DFT results

Hf1 Si2 Ta3 in Fmm2, orthorhombic; r2SCAN; density ρ 13.04 g/cm^3; energy above the convex hull of competing phases 34 meV per atom; cohesive energy (E_coh) 7.22 eV per atom; electronic density of states at the Fermi level N(E_F) 0.54 per eV per atom
(100) Si1 Ti3 surface in P4_2/n, tetragonal; PBEsol; work function φ 3.83 eV
O5 V2 in Pnma, orthorhombic; HSE06+D3; atomic volume 12.5 Å³ per atom; vs experiment: O5 V2 (Pmmn): volume 12.80 Å³/atom (292 K, diffraction)
4H-SnSe2; r2SCAN; r2SCAN electron-phonon coupling constant λ at a doping of 0.1 electrons per atom 0.71; logarithmic average phonon frequency ω_log at a doping of 0.1 electrons per atom in r2SCAN 12.1 meV; r2SCAN superconducting transition temperature from anisotropic theory with 0.1 added electrons per atom 4.8 K; r2SCAN superconducting transition temperature at a doping of 0.1 electrons per atom 4.8 K